Simulation summary

lithium iron(III) diphosphate (space group P-1, no. 2) by r²SCAN+U -> largest atom-resolved magnetic moment 4.01 μ_B, magnetic polarization J 0.00 T, energetic preference for ferromagnetism over the lowest-lying alternative ordering -45 meV per magnetic atom; vs observed: LiFeP2O7 (P21): ordered moment = 4.6 μB (for Fe, at 1.5 K)
Fe2CoGa5 intermetallic (space group P4/mmm, no. 123) by DFT-r2SCAN -> largest atom-resolved magnetic moment 2.31 μ_B, magnetic polarization J 0.33 T, magnitude of the spin polarisation of the Fermi-level density of states 39 %, energetic preference for ferromagnetism over the lowest-lying alternative ordering -6 meV per magnetic atom
infinite-layer SrCuO2 by DFT-HSE06 -> largest atom-resolved magnetic moment 0.64 μ_B, magnetic polarization J 0.00 T
Co5Pt2Ga intermetallic (space group Amm2, no. 38) by DFT-r2SCAN -> largest atom-resolved magnetic moment 2.11 μ_B, magnetic polarization J 1.14 T, magnitude of the spin polarisation of the Fermi-level density of states 57 %, energetic preference for ferromagnetism over the lowest-lying alternative ordering 84 meV per magnetic atom
NbCo2 intermetallic (space group I4/mmm, no. 139) by r²SCAN+D3 -> largest atom-resolved magnetic moment 1.68 μ_B, magnetic polarization J 0.00 T, magnitude of the spin polarisation of the Fermi-level density of states 0.00 %, energetic preference for ferromagnetism over the lowest-lying alternative ordering -7 meV per magnetic atom
Mg3Ti3O8 (space group C2/c) by r²SCAN+U -> largest atom-resolved magnetic moment 0.63 μ_B, magnetic polarization J 0.00 T, energetic preference for ferromagnetism over the lowest-lying alternative ordering -2 meV per magnetic atom
VWNi2 (space group Pm) by DFT-r2SCAN (remark: the magnetic order is undecided) -> largest atom-resolved magnetic moment 0.66 μ_B, magnetic polarization J 0.00 T, magnitude of the spin polarisation of the Fermi-level density of states 0.00 %, energetic preference for ferromagnetism over the lowest-lying alternative ordering 0.0 meV per magnetic atom
Ba2NiPdO5 (space group P-1) by r²SCAN+U -> largest atom-resolved magnetic moment 0.81 μ_B, magnetic polarization J 0.00 T, energetic preference for ferromagnetism over the lowest-lying alternative ordering -2 meV per magnetic atom
strontium indium ruthenium oxide (SrInRuO5) (space group P2_12_12_1, no. 19) by r²SCAN+rVV10 -> largest atom-resolved magnetic moment 1.42 μ_B, magnetic polarization J 0.00 T, energetic preference for ferromagnetism over the lowest-lying alternative ordering -43 meV per magnetic atom
LiFe3Al4 intermetallic (space group I4/mmm, no. 139) by DFT-PBEsol -> largest atom-resolved magnetic moment 0.74 μ_B, magnetic polarization J 0.08 T, magnitude of the spin polarisation of the Fermi-level density of states 52 %
bismuth copper nickel oxide (BiCuNi2O6) (space group P2_1/c, no. 14) by r²SCAN+U+rVV10 -> largest atom-resolved magnetic moment 1.59 μ_B, magnetic polarization J 0.11 T, energetic preference for ferromagnetism over the lowest-lying alternative ordering -33 meV per magnetic atom
tungsten manganese cobalt boride (W2MnCoB2) (space group Pmc2_1, no. 26) by DFT-r2SCAN -> largest atom-resolved magnetic moment 2.30 μ_B, magnetic polarization J 0.00 T, magnitude of the spin polarisation of the Fermi-level density of states 0.00 %, energetic preference for ferromagnetism over the lowest-lying alternative ordering -15.7 meV per magnetic atom